compound & space group & experiment & functional & volume [Å³ per atom] \\
\hline
RhGa$_{2}$ & Pnma & - & r2SCAN & 14.9 \\
Ca$_{2}$Rh$_{5}$GeSi$_{2}$ & P4/mbm & - & r2SCAN & 15.8 \\
YPdCu$_{2}$Ga$_{4}$ & R$\bar{3}$m & - & r2SCAN & 16.4 \\
Mo2(PO4)3 & P-1 & - & r²SCAN+U & 13.8 \\
Ce$_{5}$Nb$_{2}$O$_{12}$ & C2/m & - & r²SCAN+U & 15.2 \\
Ba$_{3}$BiRh$_{2}$O$_{9}$ & P$\bar{3}$m1 & - & r2SCAN & 14.3 \\
NdGa$_{2}$Al$_{2}$ & I4/mmm & - & r2SCAN & 19.6 \\
Li$_{4}$Y$_{3}$VO$_{8}$ & C2 & - & r²SCAN+U & 11.7 \\
YVB$_{4}$ & P6/mmm & - & r2SCAN & 9.7 \\
CsTlCuCl$_{6}$ & C2 & - & r²SCAN+rVV10 & 31.5 \\
Y$_{2}$Rh$_{5}$Zn$_{5}$ & Pmmm & - & r2SCAN & 16.5 \\
C16H13NO3S2 & P21 & - & r²SCAN+rVV10 & 9.9 \\
C$_{9}$H$_{6}$N$_{2}$O$_{2}$S & P$\bar{1}$ & volume = 11.22 Å³/atom (293 K, diffraction) & r²SCAN+rVV10 & 10.5 \\
ScCuZn3 & P21/m & - & r2SCAN & 15.4 \\
PtSc$_{6}$Se$_{5}$ & C2/m & - & r2SCAN & 20.8 \\
Tl3TbTm2Se6 & C2/m & - & r²SCAN+rVV10 & 28.0 \\
Mn3Au5 & P4/mmm & - & r2SCAN & 16.7 \\
Hg$_{6}$Cr$_{2}$O$_{9}$ & P2$_{1}$2$_{1}$2$_{1}$ & - & r²SCAN+U & 17.9 \\
Fe$_{4}$Ni$_{5}$ & I4/mmm & - & r2SCAN & 11.2 \\
MgAu$_{2}$Ga & P6$_{3}$/mmc & volume = 17.91 Å³/atom (297 K, diffraction) & r2SCAN & 18.1 \\
Cs$_{2}$Ni$_{2}$RhS$_{4}$ & Fmmm & - & r²SCAN+rVV10 & 24.0 \\
YZnInS$_{3}$ & Cmcm & - & r2SCAN & 24.5 \\
MnAu$_{8}$Zn$_{2}$ & C2/m & - & r2SCAN & 16.7 \\
Ca$_{2}$YbBN$_{3}$ & P4/mmm & - & r2SCAN & 14.1 \\
CaCo$_{3}$Rh$_{3}$As$_{4}$ & P$\bar{6}$m2 & - & r2SCAN & 14.8 \\
AgMgSn$_{2}$Se$_{4}$ & P2/m & - & r2SCAN & 23.6 \\
Sr$_{2}$RhPt$_{3}$As$_{4}$ & P$\bar{4}$m2 & - & r2SCAN & 19.8 \\
Y2CdF8 & C2/m & - & r2SCAN & 12.1 \\
NbCo2Ni & P4/mmm & - & r2SCAN & 11.9 \\
Mg2RhAu & P4/mmm & - & r2SCAN & 15.9 \\
La6Pd2N & P21/c & - & r2SCAN & 28.7 \\
La$_{4}$YTe$_{7}$ & Cm & - & r²SCAN+rVV10 & 35.4 \\